Neutral antisite Ga on the Te sublattice (GaTe) in GaIn3TeSe3 (space group P3m1, No. 156) (32 atoms per supercell, pure elements as reference) was studied in PBE+D3(BJ) (remark: doubtful), where its formation energy E_f equals 1.8 eV. GaAl5P2As4 (space group Cm, No. 8) was studied in rev-vdW-DF2, where its m_h* (harmonic average over directions) equals 0.252 m_e. Within LDA, a (10-10)-oriented surface of NiAs-type CuSn (thickness t = 14.3 Å) is found to have a surface energy of 1.2 J m⁻². Ag3AuAs4O12 (space group C2) was studied in PBE+D4 (remark: doubtful), where its m_h* (harmonic average over directions) equals 5.079 m_e. A (111)-oriented surface of L12 Pd3Co (thickness t = 8.9 Å) was studied in PBE, where its spin polarisation near the Fermi level equals -68.76 % and its maximum atom-resolved spin moment equals 2.143 Bohr magnetons. A (100)-oriented film of RbC2N3 (about 9 Å thick, with arsenic in place of the outermost nitrogen) was studied in PBE0@PBE, where its calculated band gap E_g equals 3.9 eV. Within PBEsol, a (100)-oriented surface of AgLi3Cl3Br (space group I4mm, No. 107) (thickness t = 5.2 Å) is found to have a calculated band gap E_g of 3.4 eV. Within revTPSS, a neutral Cs vacancy (VCs) in Hg2Cs (space group Fd-3m, No. 227) (24-atom simulation cell) (remark: doubtful) is found to have an electronic density of states near the Fermi level (within about 0.4 eV) of 0.630 states/eV per atom. Within PBEsol, a sheet of Mo2NbReS8 is found to have a nearest-neighbor distance averaged over all atoms of 2.388 Å, a distance between the outermost atomic planes of 3.174 Å, an a-axis lattice constant of 6.305 Å, a b-axis length of 10.92 Å, a mean bond length at the Re site for 6-fold coordination of 2.378 Å and a mean bond length at the Nb site for 6-fold coordination of 2.433 Å. Within PBEsol, the (11-20) surface of AlBN2 (space group R3m) (7.1 Å film) is found to have a nearest-neighbor distance averaged over all atoms of 1.593 Å, a geometric slab thickness excluding atomic radii of 5.973 Å and a separation of the closest pair of atoms of 1.456 Å. Within PBEsol, AlCd2Pd (space group Pm, No. 6) is found to have a mean bond length at the Cd site for 10-fold coordination of 2.948 Å. A (100)-oriented surface of Cu4AgCo2 (space group C2/m, No. 12) (thickness t = 5.3 Å) was studied in r2SCAN, where its total magnetic moment per atom equals 0.6 μ_B/atom. Within r2SCAN, gamma-TeO2 (space group P212121) (remark: doubtful: it includes the strain energy of another functional's geometry) is found to have a formation energy from the elements of -1.1 eV atom⁻¹. In the lab, TeO2 (P43212) shows a formation enthalpy of -322.7 kJ/mol (298.15 K). A (001)-oriented surface of ZnMn2S3 (space group Immm, No. 71) (thickness t = 16.0 Å) was studied in PBEsol (remark: not the ground state), where its total magnetic moment per atom equals 1.5 μ_B/atom. Within HSE03, tetragonal scheelite VBiO4 (space group I4_1/a, No. 88) is found to have a calculated band gap E_g of 3.0 eV. Within PW91, monoclinic Ga2O3 (remark: doubtful: it includes the strain energy of another functional's geometry) is found to have a formation energy from the elements of -1.8 eV atom⁻¹. In experiments on it, the formation enthalpy is -1089.1 kJ/mol (monoclinic, 298 K). Within PBEsol, a freestanding sheet of BN (in-plane strain ε_xx = ε_yy = +1.6%) is found to have a valence band maximum below the vacuum level of 6.0 eV. PtIrMo6 (space group Pm-3, No. 200) was studied in PBE, where its a-axis lattice constant equals 5.000 Å. Within PET-MAD-S 1.6 (machine-learned potential), a neutral N vacancy in Zr2CN (space group R-3m) (28-atom cell, from the pure elements) is found to have a formation energy E_f of 3.5 eV. A (100)-oriented surface of SnMnGe (space group P4/nmm, No. 129) (thickness t = 4.3 Å) was studied in SevenNet-0 (machine-learned potential) (remark: not the ground state), where its surface energy equals 0.5 J m⁻². The (100) surface of SrCaSi (space group Pnma) (8.1 Å film) was studied in HSE06, where its valence band maximum below the vacuum level equals 2.4 eV. MoGeSi (space group Cmmm, No. 65) was studied in RPBE, where its electronic density of states near the Fermi level (within about 0.2 eV) equals 0.136 states/eV per atom. A neutral Ti vacancy (site 3 of 3) in TaTi3Si4 (space group Pmmm) (32-atom cell, from the pure elements) was studied in PET-OMat-S (machine-learned potential), where its formation energy E_f equals 1.9 eV. Within revPBE, monoclinic NaOH (remark: doubtful: it includes the strain energy of another functional's geometry) is found to have a formation energy from the elements of -1.2 eV atom⁻¹. Experimentally, NaOH (rhombic, Cmcm) has a formation enthalpy of -425 kJ/mol, or -1.47 eV/atom (298 K).